According to hybrid DFT (HSE06), monoclinic lanthanum tantalate has a formation energy of -3.36 eV atom⁻¹.
At the DFT (r2SCAN) level, LiCd₃ intermetallic (space group P6₃/mmc) shows a formation energy of -0.19 eV atom⁻¹.
According to DFT (r2SCAN), lithium tetracyanoborate (space group P4̄3m) has a formation energy of -0.03 eV atom⁻¹.
As measured, La2Zn17 (R-3m) has a formation enthalpy of -473.2 kJ/mol (powder, 298 K, solution calorimetry in liquid tin). According to DFT (r2SCAN), La₂Zn₁₇ intermetallic (space group R3̄m) has a formation energy of -0.30 eV atom⁻¹.
According to DFT (r2SCAN), PuInBi₂ intermetallic (space group P4/mmm) has a formation energy of -0.43 eV atom⁻¹.
At the hybrid DFT (HSE06) level, calcium tungsten fluoride (CaWF₆) (space group R3̄m) shows a formation energy of -3.13 eV atom⁻¹.
According to DFT-PBEsol, cobalt silicide (CoSi₄) (space group I4/mmm) has a formation energy of -0.29 eV atom⁻¹.
According to r2SCAN+rVV10, wurtzite-stannite Cu₂CdSiS₄ has a formation energy of -0.65 eV atom⁻¹.
According to hybrid DFT (HSE06), calcium gallium oxide (CaGa₄O₇) (space group C2/c) has a formation energy of -2.19 eV atom⁻¹.
At the DFT (r2SCAN) level, BaHo2O4 (space group Pnma) shows a formation energy of -3.63 eV atom⁻¹.
According to r2SCANh, Ag₂₄NbP₇Se₃₂ (space group Cm) has a formation energy of -0.23 eV atom⁻¹.
Measurements on GeS2 (P21/c) find a formation enthalpy of -125 kJ/mol (at 298 K, by fluorine bomb calorimetry). According to vdW-DF-cx, germanium disulfide (space group P6₃mc) has a formation energy of -0.29 eV atom⁻¹.
According to r2SCAN+rVV10, IrIn3 (space group P42/mnm) has a formation energy of -0.25 eV atom⁻¹.
At the DFT (r2SCAN) level, MgTi₂O₂(PO₄)₂ (space group P2₁/c) shows a formation energy of -2.94 eV atom⁻¹.
According to DFT (r2SCAN), vanadium gallium nitride (V₄GaN₂) (space group Cmcm) has a formation energy of -0.89 eV atom⁻¹.
At the DFT (r2SCAN) level, TaNb₆In intermetallic (space group Pm3̄) shows a formation energy of -0.06 eV atom⁻¹.
At the DFT-PBEsol level, platinum bismuth antimonide (PtBiSb) (space group P2₁3) shows a formation energy of -0.36 eV atom⁻¹.
In experiments on Cu2ZnSnSe4 (I-4), the formation enthalpy is -391.91 kJ/mol (298 K, calorimetry from elements). According to DFT-PBEsol, stannite-type CZTSe has a formation energy of -0.36 eV atom⁻¹.
In experiments on Si2ON2 (Cmc21), the formation enthalpy is -888 kJ/mol (powder, 298.15 K, Knudsen-cell mass spectrometry). According to r2SCANh, Si2ON2 (space group Cmc21) has a formation energy of -1.86 eV atom⁻¹.
In experiments on NbN (ε, hexagonal, P63/mmc), the formation enthalpy is -234 kJ/mol, or -1.21 eV/atom. At the DFT (r2SCAN) level, epsilon-NbN (space group P63/mmc) shows a formation energy of -1.09 eV atom⁻¹.
According to DFT (r2SCAN), LaNi6Ge4 (space group P-6m2) has a formation energy of -0.43 eV atom⁻¹.
Experiment gives Co2TiO4 (Fd-3m) a formation enthalpy of -1447 kJ/mol (298 K). According to DFT (r2SCAN), spinel cobalt orthotitanate (space group Fd3̄m) has a formation energy of -2.06 eV atom⁻¹.
According to DFT (r2SCAN), Ag₂HgGeTe₄ (space group I4̄) has a formation energy of -0.13 eV atom⁻¹.
According to DFT (r2SCAN), ordered Ge₀.₁₂₅Si₀.₈₇₅O₂ (space group P3₁21) has a formation energy of -2.86 eV atom⁻¹.
At the r2SCAN+U+rVV10 level, PdSc4O8 (space group Cmmm) shows a formation energy of -2.66 eV atom⁻¹.
At the HSE06+D3 level, ordered InSb₀.₅As₀.₅ (space group I4̄2d) shows a formation energy of -0.20 eV atom⁻¹.
Measurements on AgGaS2 (I-42d) find a formation enthalpy of -302.8 kJ/mol (298 K, EMF). At the DFT (r2SCAN) level, AgGaS2 (space group Pna21) shows a formation energy of -0.63 eV atom⁻¹.
According to DFT-PBEsol, molybdenum cobalt silicide (Mo₂Co₃Si) (space group P6₃/mmc) has a formation energy of -0.37 eV atom⁻¹.
According to DFT (r2SCAN), neodymium cobalt silicide (NdCoSi) (space group P4/nmm) has a formation energy of -0.65 eV atom⁻¹.
According to DFT (r2SCAN), Ti₃GeO (space group Cmcm) has a formation energy of -1.54 eV atom⁻¹.
At the HSE06+D3 level, scandium indium hafnium sulfide (Sc₁₅In₁₆HfS₄₈) (space group P1) shows a formation energy of -1.40 eV atom⁻¹.
At the r2SCAN+U+rVV10 level, manganese vanadium oxide (MnV₂O₅) (space group Cmcm) shows a formation energy of -2.35 eV atom⁻¹.